1. NbO$_{6}$VZn in Cm, uniaxial [100] strain of -2%: PET-OMat-S (machine-learned potential) cell volume per atom 12.2 Å3/atom
2. AgAl$_{6}$RhRu$_{2}$ in Amm2: HISS cell volume per atom 13.9 Å3/atom
3. epsilon-I$_{4}$Te, -1.2% (001) biaxial strain: SevenNet-0+D3(BJ) (machine-learned potential) cell volume per atom 40.7 Å3/atom
4. NaS$_{4}$Sn$_{2}$Y in P2/m: GGA-PBEsol cell volume per atom 22.9 Å3/atom
5. F$_{4}$Xe in I4/m: r2SCAN+D3(BJ) cell volume per atom 15.6 Å3/atom
6. O$_{4}$SiTi in I$\bar{4}$m2: MACE-MPA-0 (machine-learned potential) cell volume per atom 10.3 Å3/atom
7. Al$_{3}$GaP$_{3}$Sb in R3m: GFN1-xTB (tight binding) cell volume per atom 22.5 Å3/atom
8. Au5In in P4/mmm: r²SCAN cell volume per atom 18.4 Å3/atom
9. B2 AlNi: r²SCAN cell volume per atom 11.7 Å3/atom [experiment: volume = 11.96 Å³/atom (diffraction)]
10. YSc₂InAs in P4/mmm, No. 123: mBEEF cell volume per atom 26.9 Å3/atom
11. MgSSeZn in Pm: PET-MAD-S 1.6+D3(BJ) (machine-learned potential) cell volume per atom 22.3 Å3/atom
12. OPoSr$_{2}$ in P4/nmm: r²SCAN cell volume per atom 28.3 Å3/atom
13. Cd$_{2}$Pb$_{2}$S$_{2}$SeTe in Amm2: PET-OMat-S (machine-learned potential) cell volume per atom 32.5 Å3/atom
14. Al$_{2}$CuTi$_{2}$ in I4mm, -2% (001) biaxial strain: EAM (force field) (remark: doubtful: it relaxed to a cell whose proportions differ from the given one's by over 8%) cell volume per atom 16.1 Å3/atom
15. BiNiO$_{3}$ in R$\bar{3}$c: r²SCAN cell volume per atom 11.0 Å3/atom
16. BiSe$_{2}$ in R$\bar{3}$m: r2SCAN+D3(BJ) cell volume per atom 27.4 Å3/atom
17. Cr$_{2}$InMo$_{3}$V$_{6}$ in Immm, at 3 gigapascals: CHGNet 0.3.0 (machine-learned potential) cell volume per atom 14.0 Å3/atom
18. As$_{5}$B$_{3}$In$_{5}$Sb$_{3}$ in R3m: PET-OMAD-S (machine-learned potential) cell volume per atom 24.3 Å3/atom
19. BaAu2Si in P63/mmc: HISS cell volume per atom 24.8 Å3/atom
20. Ga$_{2}$MgMnRu$_{4}$ in P4/mmm, at 7.5 gigapascals: GGA-PBEsol cell volume per atom 13.0 Å3/atom
21. As$_{2}$K$_{5}$Rb in P3m1: DFT-LDA cell volume per atom 34.5 Å3/atom
22. PbPdTi in F$\bar{4}$3m: SOGGA11-X cell volume per atom 20.4 Å3/atom
23. S$_{2}$SeTeZn$_{4}$ in P4/mmm: GGA-PBEsol cell volume per atom 18.4 Å3/atom
24. NaAu3ZrSe2S2 in Cmm2: PET-MAD-S 1.6+D3(BJ) (machine-learned potential) cell volume per atom 24.6 Å3/atom
25. GePtZn$_{2}$ in P6$_{3}$/mmc: r²SCAN cell volume per atom 15.9 Å3/atom
26. F$_{6}$InPd in C2/m: rev-vdW-DF2 cell volume per atom 14.0 Å3/atom
27. SrCaAg2O4 in P-1: HSE cell volume per atom 14.5 Å3/atom
28. CrTa$_{2}$ in I4/mmm, uniaxial [110] strain of -0.5%: HSEsol+SOC cell volume per atom 15.5 Å3/atom
29. CaInSn in P6$_{3}$/mmc, at 1.5 gigapascals: HSE cell volume per atom 26.1 Å3/atom
30. CaGeLi$_{2}$ in Fm$\bar{3}$m: GGA-PBEsol cell volume per atom 17.5 Å3/atom
31. wurtzite-kesterite Ag$_{2}$S$_{4}$SiZn, uniaxial [010] strain of +3%: HSE cell volume per atom 21.3 Å3/atom
32. CSi$_{13}$ in Imm2, at 20 gigapascals: r²SCAN cell volume per atom 16.0 Å3/atom